Task: estimate the PBEsol+DMFT result for TlNiO3(001) (space group Pnma) (thickness t = 7.8 Å).
Answer: theoretical band gap 0.00 eV

Task: estimate the HISS+SOC result for IrPdGe2(100) (space group Pmn21) (thickness t = 3.6 Å).
Answer: theoretical band gap 0.00 eV

Task: estimate the HSE06 hybrid DFT result for TiAg4(100) (space group I4/m) (thickness t = 6.4 Å).
Answer: theoretical band gap 0.00 eV

Q: What does DFT-LDA give for RhPt2Ga2(10-11) (space group P-3m1) (thickness t = 8.8 Å)?
A: The theoretical band gap is 0.00 eV.

Q: What does SCAN+rVV10 give for Cd3Zn2Se2Te3(100) (space group Imm2) (thickness t = 8.7 Å)?
A: The theoretical band gap is 1.57 eV.

Q: What does HSE06+D3(BJ) give for a two-dimensional structure of Nb3VTe8 (space group R-3m) (1 layer thick) (remark: not the ground state)?
A: The theoretical band gap is 0.00 eV.

Task: estimate the HSE06 hybrid DFT result for BaVF6 (space group R-3m).
Answer: theoretical band gap 3.25 eV

Q: What does HSE06 hybrid DFT give for Ba2SrS3(001) (space group Immm) (thickness t = 13.2 Å)?
A: The theoretical band gap is 3.01 eV.

Task: estimate the vdW-DF result for La6AgIn5(010) (space group Cmmm) (thickness t = 8.2 Å).
Answer: theoretical band gap 0.00 eV

Task: estimate the SCAN result for ordered Si0.5Ge0.5C (space group Cm).
Answer: theoretical band gap 2.34 eV

Q: What does HSE06 hybrid DFT give for Cs4RuO4 (space group I4/m) (remark: not the ground state)?
A: The theoretical band gap is 1.98 eV.

Task: estimate the HSE06 hybrid DFT result for Hf2TiSiC4(11-20) (space group P3m1) (thickness t = 8.5 Å).
Answer: theoretical band gap 1.46 eV

Task: estimate the r2SCAN meta-GGA result for BaLaAu4(11-20) (space group P6/mmm) (thickness t = 4.8 Å).
Answer: theoretical band gap 0.00 eV

Q: What does GW (G0W0 from r2SCAN) give for RhTeBr (space group P3m1)?
A: The theoretical band gap is 1.55 eV.

Q: What does DFT (PBEsol) give for TiPdAl(10-10) (space group P63/mmc) (thickness t = 15.4 Å)?
A: The theoretical band gap is 0.00 eV.

Task: estimate the HSE06 hybrid DFT result for the (110) surface of MgTi4Rh5 (space group P4/mmm) (8.8 Å film).
Answer: theoretical band gap 0.00 eV

Task: estimate the r2SCAN meta-GGA result for Cs2CdAsH(100) (space group P21/m) (thickness t = 7.2 Å).
Answer: theoretical band gap 1.71 eV

Task: estimate the HSE03 result for Ta3Au2(001) (space group I4/mmm) (thickness t = 22.8 Å).
Answer: theoretical band gap 0.00 eV

Task: estimate the PBEsol+DMFT result for InZnVF6 (space group P312).
Answer: theoretical band gap 1.77 eV

Q: What does BEEF-vdW give for a (110) surface slab of HfIrSn (thickness ~9 Å, Ru replacing the outermost Ir atoms)?
A: The theoretical band gap is 0.00 eV.

Q: What does DFT (PBEsol) give for LaRhAsF(101) (space group P4/nmm) (thickness t = 3.6 Å)?
A: The theoretical band gap is 0.00 eV.

Q: What does GAM give for Fr2NaAsBr6(110) (space group Fm-3m) (thickness t = 7.8 Å)?
A: The theoretical band gap is 2.82 eV.

Q: What does PBEsol+DMFT give for CsRbCdNiF6 (space group F-43m) (remark: not the ground state)?
A: The theoretical band gap is 6.52 eV.

Task: estimate the BEEF-vdW result for full-Heusler MnCo2Ge.
Answer: theoretical band gap 0.00 eV
In the lab, it shows a band gap of 0 eV (L21 Heusler, metallic, no gap).